QSGW run on wurtzite BP, uniaxial [0001] strain of -3.6%, laterally clamped finished: calculated direct gap E_g,dir = 3.758 eV [experiment: BP (F-43m): smallest direct gap = 4.25 eV (film, photo- and electroreflectance)]
PBEsol run on ordered Ge0.5Si0.5O2 in I-4 finished: calculated direct gap E_g,dir = 4.803 eV
HSEsol run on ordered Sc0.25Al0.75N in R3m, +1.5% biaxial strain parallel to (0001) finished: calculated direct gap E_g,dir = 4.358 eV
GW (G0W0 from r²SCAN) run on SnHf2SiO8 in Cmmm finished: calculated direct gap E_g,dir = 3.990 eV
LDA run on ordered Mg0.75Hg0.25O in P3m1 finished: calculated direct gap E_g,dir = 0.230 eV
r²SCAN50 run on GaAl2BN4 in P3m1 finished: calculated direct gap E_g,dir = 7.799 eV
evGW@r²SCAN run on LaAlF6 in Fm-3m finished: calculated direct gap E_g,dir = 12.27 eV
PBEsol+D3(BJ) run on ordered Ge0.5Si0.5C in R3m, uniaxial strain ∥ [0001]: -1% finished: calculated direct gap E_g,dir = 2.063 eV
DD-r²SCANH run on Zn4As2IBr in I-4, -0.8% biaxial strain in the (100) plane finished: calculated direct gap E_g,dir = 2.583 eV
HSE06+D3 run on ZrW2O8 in P-3m1 finished: calculated direct gap E_g,dir = 5.117 eV [experiment: ZrW2O8 (P213): optical gap = 4.0 eV (at an unstated temperature)]
r²SCAN+D3(BJ) run on Sr2ZnN2 in C2/m finished: calculated direct gap E_g,dir = 0.704 eV
r²SCAN run on MgPdO3 in R-3 finished: calculated direct gap E_g,dir = 2.082 eV
HSE12s run on moganite (SiO2) in C2/c, (100) in-plane biaxial strain of +3%, no out-of-plane cell relaxation finished: calculated direct gap E_g,dir = 8.206 eV, strain energy = 4.658 meV/atom, direction-averaged in-plane stress σ_ip (positive for tension) = 2.150 GPa [experiment: unstrained SiO2 (P42/mnm): optical gap = 8.75 eV (single crystal, 290 K, optical absorption threshold)]
HLE16 run on KNaTl2I4 in P2/m, uniaxial strain ∥ [100]: -3% finished: calculated direct gap E_g,dir = 4.499 eV
HSE06 run on Na2ThAs2 in P-3m1 finished: calculated direct gap E_g,dir = 2.087 eV
DSH run on FrAu2CuSe2 in C2/m, uniaxial [010] strain of +2%, laterally clamped finished: calculated direct gap E_g,dir = 3.465 eV